Simulation summary

orthorhombic Ir3Co (Imm2) | GGA-PBEsol | lattice constant a: 2.692 Å | lattice constant b: 8.556 Å | lattice constant c: 4.638 Å
triclinic Cu2SnSiF12 (P-1) | GGA-PBEsol (remark: doubtful) | largest spin moment on one atom: 0.749 μB | energy of mixing from CuSiF6 and CuSnF6 in the P-1 structure: 12.04 meV/atom
hexagonal TiCrC (P-62m), boron dopant on a carbon site (9-fold site), 1-in-9 replacement | HSE | density of states within about 0.4 eV of the Fermi level: 0.135 states/eV per atom | spin polarisation near the Fermi level: -45.81 % | net spin moment of the cell: 12.6 μB | largest spin moment on one atom: 1.875 μB
Sc2Co3Al, (10-10) slab, thickness: approx. 9 Å, indexing: ordered cell, substitution: Fe for outermost Co | HSE12s | calculated band gap: 0.00 eV
orthorhombic BaSe3 (Cmcm), (0 0 1)-oriented surface, 5.8 Å thick layer | HSE | calculated smallest direct gap: 1.786 eV; vs lab value: bulk BaSe3 (P-421m): smallest direct gap = 1.7 eV (powder, optical absorption edge)
tetragonal TiPd2 (I4/mmm) | r²SCAN | lattice constant a: 3.251 Å | lattice constant c: 8.674 Å; vs lab value: a = 3.24, c = 8.48 Å (MoSi2 type)
L10 AuCu | LDA (VWN) | density of states within about 0.4 eV of the Fermi level: 0.309 states/eV per atom
triclinic CuTa2O6 (P-1), (1 0 0)-oriented surface, 10.9 Å thick layer | LDA+U (remark: not the ground state) | largest spin moment on one atom: 0.668 μB
orthorhombic K2TlAgH4 (Imm2) | r²SCAN | volume: 18.3 Å³ per atom
BaMgAl3 (I-4m2), Li substituting for Mg, 1 in 9 | LDA (remark: doubtful: it includes the strain energy of another functional's geometry) | substitution energy: 0.14 eV
tetragonal LaZnSi (I-4m2), (1 0 0)-oriented surface, 4.2 Å thick layer | HISS+SOC | electron affinity: 2.69 eV
triclinic SrPt5Sb (P-1) | r²SCAN | lattice constant a: 5.381 Å | lattice constant b: 5.396 Å | lattice constant c: 10.76 Å